Simulation summary

Within DFT-r2SCAN, Y2W (space group I4/mmm) is found to have an a of 3.388 angstrom, a unit-cell edge length c of 13.86 angstrom, a density ρ of 7.549 g/cm3, an average nearest-neighbor distance of 3.012 angstrom, a distance from yttrium to the closest atom in its first coordination shell of 3.012 angstrom and a d_max from Y to its first coordination shell of 3.012 angstrom.
trigonal KCdCrBr₆ (space group P312) was studied in DFT-HSE06, where its a equals 6.920 angstrom, its unit-cell edge length c equals 7.294 angstrom, its density ρ equals 3.748 g/cm3, its average nearest-neighbor distance equals 2.643 angstrom, its distance from bromine to the closest atom in its first coordination shell equals 2.523 angstrom and its d_max from Br to its first coordination shell equals 2.783 angstrom.
Within DFT-r2SCAN, orthorhombic Nb₄Al (space group Fmmm) (-1.5% uniaxial strain along [001]) is found to have an a of 3.423 angstrom, a b-axis lattice constant of 4.456 angstrom, a unit-cell edge length c of 22.84 angstrom, a density ρ of 7.601 g/cm3, an average nearest-neighbor distance of 2.786 angstrom and a distance from niobium to the closest atom in its first coordination shell of 2.770 angstrom.
trigonal HfZrSnSe₆ (space group P312) was studied in r2SCAN+rVV10, where its a equals 6.580 angstrom, its unit-cell edge length c equals 6.267 angstrom, its density ρ equals 6.093 g/cm3 and its average nearest-neighbor distance equals 2.683 angstrom.
ScZrCoZn (space group P4mm) was studied in DFT-r2SCAN, where its a equals 3.246 angstrom, its unit-cell edge length c equals 6.588 angstrom, its density ρ equals 6.232 g/cm3 and its average nearest-neighbor distance equals 2.792 angstrom.
Within DFT-r2SCAN, TiNi5 (space group Cmmm) (-0.75% biaxial strain in the (001) plane) is found to have an a of 3.503 angstrom, a b-axis lattice constant of 10.49 angstrom, a unit-cell edge length c of 3.595 angstrom, a density ρ of 8.584 g/cm3, an average nearest-neighbor distance of 2.459 angstrom and a distance from titanium to the closest atom in its first coordination shell of 2.478 angstrom.
When MoB (Cmcm) is measured, a = 3.142, b = 8.496, c = 3.072 Å (on the paper's own axes) and the density is 8.4 g/cm³ (β). Within DFT-r2SCAN, beta-molybdenum monoboride (space group Cmcm) is found to have an a of 3.146 angstrom, a b-axis lattice constant of 8.495 angstrom, a unit-cell edge length c of 3.083 angstrom, a density ρ of 8.606 g/cm3, an average nearest-neighbor distance of 2.082 angstrom and a distance from boron to the closest atom in its first coordination shell of 1.847 angstrom.
Experimentally, PbS (Fm-3m) has a = 5.936 Å (cubic, 299 K) and a density of 7.6 g/cm³ (galena). Within DFT-r2SCAN, galena (lead sulfide) (space group Fm3̄m) is found to have an a of 5.974 angstrom, a density ρ of 7.455 g/cm3 and an average nearest-neighbor distance of 2.987 angstrom.
NaYAg2Cl6 (space group R3) (at 6 GPa) was studied in DFT-HSE06, where its a equals 6.686 angstrom, its unit-cell edge length c equals 17.37 angstrom, its density ρ equals 4.002 g/cm3, its average nearest-neighbor distance equals 2.564 angstrom and its Y-site bond length averaged over the 6 nearest neighbours equals 2.585 angstrom.
Within DFT-r2SCAN, trigonal IrCu₄Ag (space group P3m1) (+3% uniaxial strain along [11-20]) is found to have an a of 2.642 angstrom, a unit-cell edge length c of 12.83 angstrom, a density ρ of 11.62 g/cm3, an average nearest-neighbor distance of 2.549 angstrom, a distance from iridium to the closest atom in its first coordination shell of 2.625 angstrom and a d_max from Ir to its first coordination shell of 2.924 angstrom.
Within r2SCAN+D3(BJ), monoclinic SnH₂F₂ (space group C2/c) (at 2 GPa) (remark: doubtful) is found to have an a of 8.109 angstrom, a b-axis lattice constant of 3.962 angstrom, a unit-cell edge length c of 6.859 angstrom, a density ρ of 4.987 g/cm3 and a volume change of -14.67 %.
Within DFT-r2SCAN, orthorhombic Sc₂Ni₂Ge₃ (space group Cmcm) (-1.5% biaxial strain in the (001) plane) is found to have an a of 3.876 angstrom, a b-axis lattice constant of 16.77 angstrom, a unit-cell edge length c of 6.631 angstrom, a density ρ of 6.551 g/cm3, an average nearest-neighbor distance of 2.463 angstrom and a distance from nickel to the closest atom in its first coordination shell of 2.323 angstrom.
Within r2SCAN+rVV10, orthorhombic Ti₂NbMoS₈ (space group Pmm2) is found to have an a of 3.300 angstrom, a b-axis lattice constant of 12.15 angstrom, a unit-cell edge length c of 5.719 angstrom, a density ρ of 3.918 g/cm3, an average nearest-neighbor distance of 2.428 angstrom and a distance from sulfur to the closest atom in its first coordination shell of 2.420 angstrom.
Within DFT-r2SCAN, orthorhombic WNi₂ (space group Cmcm) (-1% biaxial strain in the (001) plane) is found to have an a of 2.578 angstrom, a b-axis lattice constant of 13.29 angstrom, a unit-cell edge length c of 4.199 angstrom, a density ρ of 13.90 g/cm3, an average nearest-neighbor distance of 2.526 angstrom and a distance from tungsten to the closest atom in its first coordination shell of 2.525 angstrom.
Within DFT-r2SCAN, trigonal Mo₂Ru₃ (space group P3m1) (+0.75% uniaxial strain along [0001]) is found to have an a of 2.740 angstrom, a unit-cell edge length c of 22.25 angstrom, a density ρ of 11.36 g/cm3, an average nearest-neighbor distance of 2.692 angstrom, a distance from molybdenum to the closest atom in its first coordination shell of 2.686 angstrom and a d_max from Mo to its first coordination shell of 2.961 angstrom.
trigonal B₅AlP₅As (space group P3m1) (-1.5% uniaxial strain along [11-20]) was studied in DFT-r2SCAN, where its a equals 3.304 angstrom, its unit-cell edge length c equals 16.82 angstrom, its density ρ equals 3.275 g/cm3, its average nearest-neighbor distance equals 2.006 angstrom, its distance from aluminum to the closest atom in its first coordination shell equals 2.207 angstrom and its d_max from Al to its first coordination shell equals 2.373 angstrom.
Experiment gives C16H10HgN4S4 (C2) a = 23.066, b = 5.003, c = 8.022 Å (single crystal, 105 K, single-crystal diffraction, on the paper's own axes). monoclinic C₁₆H₁₀HgN₄S₄ (space group C2) (at 2 GPa) was studied in HSE06+D3, where its a equals 22.61 angstrom, its b-axis lattice constant equals 4.703 angstrom, its unit-cell edge length c equals 7.835 angstrom, its density ρ equals 2.484 g/cm3, its average nearest-neighbor distance equals 1.256 angstrom and its distance from sulfur to the closest atom in its first coordination shell equals 1.629 angstrom.
tetragonal HfTa₃Nb₄ (space group P4/mmm) was studied in DFT-r2SCAN, where its a equals 4.699 angstrom, its unit-cell edge length c equals 6.684 angstrom, its density ρ equals 12.29 g/cm3 and its average nearest-neighbor distance equals 2.868 angstrom.
Within DFT-PBEsol, trigonal WCrSi₄C₆ (space group P3m1) is found to have an a of 3.090 angstrom, a unit-cell edge length c of 15.80 angstrom, a density ρ of 5.340 g/cm3, an average nearest-neighbor distance of 1.901 angstrom, a distance from silicon to the closest atom in its first coordination shell of 1.872 angstrom and a d_max from Si to its first coordination shell of 1.939 angstrom.
rhombohedral Ba₂BiBr (space group R3̄m) (-2% biaxial strain in the (0001) plane) was studied in DFT-HSE06, where its a equals 4.965 angstrom, its unit-cell edge length c equals 24.21 angstrom, its density ρ equals 5.432 g/cm3, its average nearest-neighbor distance equals 3.468 angstrom, its distance from barium to the closest atom in its first coordination shell equals 3.428 angstrom and its d_max from Ba to its first coordination shell equals 3.586 angstrom.
Within DFT-PBEsol, tetragonal YPt₂Ge₂ (space group P4/nmm) (at 3 GPa) is found to have an a of 4.061 angstrom, a unit-cell edge length c of 10.71 angstrom, a density ρ of 11.74 g/cm3, an average nearest-neighbor distance of 2.575 angstrom, a distance from yttrium to the closest atom in its first coordination shell of 3.070 angstrom and a d_max from Y to its first coordination shell of 3.441 angstrom.
As measured, Sr2Zn2As3 (C2/m) has a = 16.212, b = 4.275, c = 11.955 Å (on the paper's own axes). monoclinic Sr₂Zn₂As₃ (space group C2/m) was studied in DFT-r2SCAN, where its a equals 16.29 angstrom, its b-axis lattice constant equals 4.282 angstrom, its unit-cell edge length c equals 11.97 angstrom, its density ρ equals 5.241 g/cm3, its average nearest-neighbor distance equals 2.699 angstrom and its cell angle beta (conventional cell) equals 126.3 degrees.
Within rev-vdW-DF2, triclinic P₄SeO₇ (space group P1̄) (at 4 GPa) is found to have an a of 6.241 angstrom, a b-axis lattice constant of 6.867 angstrom, a unit-cell edge length c of 7.709 angstrom, a density ρ of 3.292 g/cm3, an average nearest-neighbor distance of 1.624 angstrom and a distance from oxygen to the closest atom in its first coordination shell of 1.464 angstrom.
Within DFT-r2SCAN, trigonal MgHg₃Se₃Te (space group P3m1) (-3% biaxial strain in the (11-20) plane) is found to have an a of 4.353 angstrom, a unit-cell edge length c of 13.94 angstrom, a density ρ of 6.971 g/cm3, an average nearest-neighbor distance of 2.638 angstrom, a distance from tellurium to the closest atom in its first coordination shell of 2.761 angstrom and a d_max from Te to its first coordination shell of 2.814 angstrom.
orthorhombic Ti₅Nb (space group Amm2) (-3% uniaxial strain along [001]) was studied in DFT-r2SCAN, where its a equals 4.413 angstrom, its b-axis lattice constant equals 3.344 angstrom, its unit-cell edge length c equals 14.05 angstrom, its density ρ equals 5.323 g/cm3, its average nearest-neighbor distance equals 2.804 angstrom and its distance from niobium to the closest atom in its first coordination shell equals 2.796 angstrom.
trigonal WMoSSe₂Te (space group P3m1) was studied in rev-vdW-DF2, where its a equals 3.324 angstrom, its unit-cell edge length c equals 26.32 angstrom, its density ρ equals 7.878 g/cm3 and its average nearest-neighbor distance equals 2.563 angstrom.
orthorhombic TaNb₃S₈ (space group Imm2) (at 1.5 GPa) was studied in r2SCAN+D3(BJ), where its a equals 3.311 angstrom, its b-axis lattice constant equals 23.40 angstrom, its unit-cell edge length c equals 5.744 angstrom, its density ρ equals 5.345 g/cm3, its average nearest-neighbor distance equals 2.457 angstrom and its distance from sulfur to the closest atom in its first coordination shell equals 2.440 angstrom.
rhombohedral La₂PdCuO₆ (space group R3̄) was studied in DFT-r2SCAN, where its a equals 5.651 angstrom, its unit-cell edge length c equals 13.23 angstrom, its density ρ equals 7.405 g/cm3 and its average nearest-neighbor distance equals 2.083 angstrom.
When unstrained SiC (27H, P3m1) is measured, a = 3.079, c = 67.996 Å. When unstrained SiC (6H, P63mc) is measured, the density is 3210 kg/m³ (300 K). Within DFT-HSE06, 27H-silicon carbide (+1% uniaxial strain along [11-20]) is found to have an a of 3.076 angstrom, a unit-cell edge length c of 67.80 angstrom, a density ρ of 3.216 g/cm3, an average nearest-neighbor distance of 1.882 angstrom, a distance from silicon to the closest atom in its first coordination shell of 1.881 angstrom and a d_max from Si to its first coordination shell of 1.891 angstrom.
SrNbNO2 (space group Ima2) (at 5 GPa) was studied in DFT-HSE06, where its a equals 7.919 angstrom, its b-axis lattice constant equals 5.690 angstrom, its unit-cell edge length c equals 5.727 angstrom, its density ρ equals 5.830 g/cm3, its average nearest-neighbor distance equals 2.031 angstrom and its distance from oxygen to the closest atom in its first coordination shell equals 1.949 angstrom.
Within DFT-r2SCAN, tetragonal Pb₂BiTaO₆ (space group P4/mmm) is found to have an a of 4.236 angstrom, a unit-cell edge length c of 8.504 angstrom, a density ρ of 9.798 g/cm3, an average nearest-neighbor distance of 2.229 angstrom, a distance from bismuth to the closest atom in its first coordination shell of 2.118 angstrom and a d_max from Bi to its first coordination shell of 2.326 angstrom.
Experiment gives unstrained Pb3O4 (minium, tetragonal, P42/mbc) a density of 8.9 g/cm³. orthorhombic Pb₃O₄ (red lead) (space group Pbam) (+0.5% biaxial strain in the (001) plane) was studied in DFT-HSE06, where its a equals 7.178 angstrom, its b-axis lattice constant equals 9.995 angstrom, its unit-cell edge length c equals 3.434 angstrom, its density ρ equals 9.242 g/cm3, its average nearest-neighbor distance equals 2.205 angstrom and its distance from lead to the closest atom in its first coordination shell equals 2.146 angstrom.